compound & symmetry & system & experimental value & method & remark & result \\
\hline
NaNCO & R3m & +1.5% biaxial strain in the (0001) plane & - & DFT (LDA) & - & direction-averaged hole mass m$_{h}$ (harmonic mean) 2.279 m_0 \\
trigonal Y$_{3}$Mg$_{2}$Tl & P$\bar{3}$m1 & - & - & DFT-PBEsol & - & ΔH$_{f}$ -0.25 eV/atom \\
hexagonal PtCu & P$\bar{6}$m2 & - & - & DFT-r2SCAN & - & e-ph resistivity at room temperature (I ∥ ab) 3.537 uOhm cm; phonon resistivity ρ$_{ph}$ parallel to c at room temperature 7.558 uOhm cm; electron-phonon coupling constant λ 0.190; mean free path of electrons at room temperature 19.93 nm \\
zinc blende mercury telluride & - & at 2 GPa & HgTe (F-43m) at ambient pressure: shear modulus 14.7 GPa, Young's modulus 39.4 GPa (290 K, Hill average from single-crystal stiffnesses), C12 36.76 GPa (single crystal, 290 K, ultrasonic), C44 20.4 GPa (single crystal, 290 K), Poisson's ratio 0.344 (isotropic average of measured elastic constants); HgTe (cubic, F-43m) at ambient pressure: C11 53.6 GPa & DFT-PBEsol & - & G$_{VRH}$ 13.00 GPa; polycrystalline Young's modulus (Hill) 36.05 GPa; elastic constant C$_{11}$ 61.94 GPa; elastic constant C$_{12}$ 48.05 GPa; elastic constant C$_{44}$ 19.76 GPa; Poisson's ratio from the Hill-averaged bulk and shear moduli 0.386 \\
fcc iridium & Fm$\bar{3}$m & at 2.5 GPa & Ir (Fm-3m): product of resistivity and mean free path 3.8 10⁻¹⁶ Ω m² (film, 295 K, by Fuchs' model, Fuchs-Sondheimer fit of resistivity against thickness) & DFT-r2SCAN & - & density of electronic states g(E) within roughly 0.2 eV on either side of the Fermi level 0.868 states/eV per atom; mean carrier speed at the Fermi energy 8.248 10⁵ m/s; Drude plasma energy ħω_p averaged over directions 10.85 eV; direction-averaged ρλ 3.723 10⁻¹⁶ Ω m² \\
Cu3Au-type ZrIr$_{3}$ & - & - & volume 15.33 Å³/atom (diffraction) & PET-OMat-S (machine-learned potential) & - & V/N 15.7 Å³/atom \\
hexagonal KAs$_{4}$O$_{6}$Cl & P6/mmm & - & - & HSE06@PBE & - & computed minimum direct band gap 4.734 eV \\
cubic MgPb$_{3}$Se$_{4}$ & Pm$\bar{3}$m & - & - & revPBE & doubtful: it includes the strain energy of another functional's geometry & alloy formation enthalpy from the Fm$\bar{3}$m parent compounds PbSe and MgSe 83.49 meV atom⁻¹ \\
tetragonal TiMoC & I4$_{1}$md & - & - & DFT-PBEsol & without LO-TO splitting & highest Γ-point phonon frequency 713 cm-1 \\
trigonal YAl$_{2}$Si$_{2}$ & P$\bar{3}$m1 & - & - & PET-OMAD-S (machine-learned potential) & without LO-TO splitting & highest Γ-point phonon frequency 380 cm-1 \\
wurtzite GeC & P63mc & +1% biaxial strain in the (0001) plane & - & mBJ & - & computed minimum direct band gap 3.309 eV \\
hexagonal ScAuGa & P6$_{3}$mc & - & - & revPBE & - & computed E$_{gap}$ 0.00 eV \\
MgZn2O3 & I4/mmm & -1.5% uniaxial strain along [001] & - & MS2 & - & electron effective mass m* 0.23 m_0 \\
rhombohedral Y$_{2}$C (diyttrium carbide) & R$\bar{3}$m & -3% biaxial strain in the (0001) plane & unstrained Y2C (R-3m): resistivity 217 μΩ cm (polycrystal, 300 K), resistivity 446 μΩ cm (293 K) & DFT-PBEsol & - & e-ph resistivity at room temperature (I ∥ ab) 30.39 uOhm cm; phonon resistivity ρ$_{ph}$ parallel to c at room temperature 74.55 uOhm cm; electron-phonon coupling constant λ 0.303; mean free path of electrons at room temperature 5.227 nm \\
hexagonal InPd$_{2}$Sb & P$\bar{6}$m2 & - & - & DFT-PBEsol & - & ρ 9.429 g cm⁻³; avg. NN distance r$_{NN}$ 2.719 Å; unit-cell parameter a 4.067 Å; c-axis lattice parameter 5.524 Å; mean distance between the palladium site and the 8 closest atoms 2.734 Å \\
Nb3CN2 & I4/mmm & - & - & DFT-PBEsol & - & ΔH$_{f}$ -1.00 eV/atom \\